PET-OMat-S (machine-learned potential) run on Sr2MnZnO2SeS (P3m1), 1 + 1 superlattice finished: C44 = 27.58 GPa, largest normal-mode wavenumber at the simulation cell's Brillouin-zone center = 572.6 cm^-1, νH = 0.298, polycrystalline P-wave velocity = 4.607 km/s, shear sound speed (polycrystalline) = 2.470 km/s, Debye temperature from elastic wave velocities = 297.0 K
DFT-HSE06 run on SrLiP (P-6m2) finished: C44 = 20.99 GPa, νH = 0.214, polycrystalline P-wave velocity = 5.336 km/s, shear sound speed (polycrystalline) = 3.219 km/s, Debye temperature from elastic wave velocities = 376.2 K
r²SCAN+D3(BJ) run on NbS2H (R3m) finished: C44 = 14.17 GPa, νH = 0.237
Stillinger-Weber (force field) run on wurtzite HgTe (P63mc) finished: C44 = 13.02 GPa, νH = 0.347, polycrystalline P-wave velocity = 2.759 km/s, shear sound speed (polycrystalline) = 1.336 km/s, Debye temperature from elastic wave velocities = 138.4 K; vs experiment: HgTe (F-43m): Poisson's ratio 0.344 (isotropic average of measured elastic constants), longitudinal speed of sound 2.76 km/s (298 K); HgTe (sphalerite, F-43m): Debye temperature 142 K (0 K)
DFT-PBEsol run on NaAgCdS2 (P3m1) finished: C44 = 9.48 GPa, largest normal-mode wavenumber at the simulation cell's Brillouin-zone center = 239.1 cm^-1, νH = 0.329, polycrystalline P-wave velocity = 3.466 km/s, shear sound speed (polycrystalline) = 1.751 km/s, Debye temperature from elastic wave velocities = 211.2 K
DFT-HSE06 run on AgGaSeS (P-4m2), superlattice period 2 + 2 finished: C44 = 26.33 GPa, νH = 0.339, polycrystalline P-wave velocity = 4.166 km/s, shear sound speed (polycrystalline) = 2.056 km/s, Debye temperature from elastic wave velocities = 240.5 K
MACE-MPA-0 (machine-learned potential) run on TiCo2Rh (P4/mmm) finished: C44 = 130.2 GPa, largest normal-mode wavenumber at the simulation cell's Brillouin-zone center = 241.0 cm^-1, νH = 0.300, polycrystalline P-wave velocity = 5.788 km/s, shear sound speed (polycrystalline) = 3.095 km/s, Debye temperature from elastic wave velocities = 441.5 K
PET-OMat-S (machine-learned potential) run on Fe3AlSiGe (P4/mmm), superlattice period 1 + 1 finished: C44 = 91.67 GPa, νH = 0.280, polycrystalline P-wave velocity = 6.781 km/s, shear sound speed (polycrystalline) = 3.750 km/s, Debye temperature from elastic wave velocities = 553.4 K
PET-OMat-S (machine-learned potential) run on Ta2WAl (P4/mmm) finished: C44 = 89.88 GPa, νH = 0.332, polycrystalline P-wave velocity = 4.590 km/s, shear sound speed (polycrystalline) = 2.305 km/s, Debye temperature from elastic wave velocities = 299.3 K
BLYP run on InBiSe2 (R-3m) finished: C44 = 18.53 GPa, νH = 0.257, polycrystalline P-wave velocity = 2.936 km/s, shear sound speed (polycrystalline) = 1.678 km/s, Debye temperature from elastic wave velocities = 173.2 K
MACE-MPA-0 (machine-learned potential) run on NpAlGa (P6/mmm), superlattice period 1 + 1 finished: C44 = 71.60 GPa, νH = 0.263, polycrystalline P-wave velocity = 3.541 km/s, shear sound speed (polycrystalline) = 2.008 km/s, Debye temperature from elastic wave velocities = 249.6 K
PET-OMat-S (machine-learned potential) run on Cs4Cd4P2BiSb (P4mm), superlattice period 1 + 1 finished: C44 = 8.51 GPa, νH = 0.216, polycrystalline P-wave velocity = 2.259 km/s, shear sound speed (polycrystalline) = 1.359 km/s, Debye temperature from elastic wave velocities = 136.4 K